[GGA-PBEsol] TiNbO4 in I-4m2, at 2.5 GPa: V/N = 12 A^3/atom
[PET-OMAD-S (machine-learned potential)] In2GaSb2As in Imm2: V/N = 30 A^3/atom
[LDA] GeSi2 in P3m1, no. 156: V/N = 20 A^3/atom
[PET-MAD-S 1.6 (machine-learned potential)] Cu4SbAs in P4mm: V/N = 15 A^3/atom
[PET-OMat-S+D3(BJ) (machine-learned potential)] indium aluminum nitride (InAl2N3) in Cm, no. 8, (100) plane strained biaxially by -1.6%: V/N = 12 A^3/atom
[PBE+D3(BJ)] TaMoS3Se in P-3m1, +2.4% uniaxial strain along [11-20]: V/N = 19 A^3/atom
[r²SCAN] barium strontium zirconium oxide (BaSrZr2O6) in Imm2, no. 44, under an applied pressure of 20 GPa: V/N = 13 A^3/atom
[GGA-PBE] cubic gallium nitride: V/N = 12 A^3/atom [observed: GaN (P63mc): volume 11.52 Å³/atom (diffraction)]
[PET-OMat-S (machine-learned potential)] EuPd2Sn2 intermetallic in P4/nmm, no. 129, (100) plane strained biaxially by -0.75%: V/N = 23 A^3/atom
[PET-OMat-S (machine-learned potential)] barium hafnium lead oxide (Ba3HfPb2O9) in P4/mmm, no. 123, under an applied pressure of 3 GPa: V/N = 15 A^3/atom
[r²SCAN] Si3GeSn2 in Imm2, no. 44: V/N = 25 A^3/atom
[SCAN] HfC (hafnium carbide) in P6_3mc, no. 186: V/N = 15 A^3/atom
[GGA-PBEsol] lead germanide (PbGe) in I-4m2, no. 119: V/N = 25 A^3/atom
[SevenNet-0 (machine-learned potential)] tin zirconium oxide (SnZrO3) in Pm-3m, no. 221: V/N = 15 A^3/atom
[PET-OMat-S (machine-learned potential)] CuPt-ordered In2SbAs: V/N = 33 A^3/atom
[r²SCAN+rVV10] HfS2 (hafnium disulfide) in P6_3mc, no. 186: V/N = 23 A^3/atom
[PBE+D3(BJ)] 1T'-tantalum ditelluride, (001) plane strained biaxially by +2.4%: V/N = 26 A^3/atom [observed: unstrained TaTe2 (C2/m): volume 26.32 Å³/atom (diffraction)]
[MACE-MPA-0 (machine-learned potential)] awaruite (Ni3Fe), (001) plane strained biaxially by +2%: V/N = 11 A^3/atom [observed: unstrained Ni3Fe (Pm-3m): volume 11.14 Å³/atom (diffraction)]
[CHGNet 0.3.0+D3(BJ) (machine-learned potential)] TiO2 in R-3m: V/N = 25 A^3/atom [observed: TiO2 (P42/mnm): volume 10.41 Å³/atom (diffraction)]
[PET-MAD-S 1.6 (machine-learned potential)] LiInO2 (lithium indium oxide) in I4_1/amd, no. 141, under an applied pressure of 10 GPa: V/N = 10 A^3/atom
[SevenNet-0 (machine-learned potential)] scandium indium gallium nitride (Sc2In2GaN5) in Imm2, no. 44: V/N = 12 A^3/atom
[SevenNet-0 (machine-learned potential)] Mg2Zn3O5 in R-3m, at 9 GPa: V/N = 9 A^3/atom
[GGA-PBEsol] zirconium platinum nickel silicide (ZrPtNi2Si4) in Pm, no. 6: V/N = 14 A^3/atom
[PET-MAD-S 1.6 (machine-learned potential)] HfZrO4 (HZO) in P-4m2, no. 115, (001) plane strained biaxially by +1.6%: V/N = 12 A^3/atom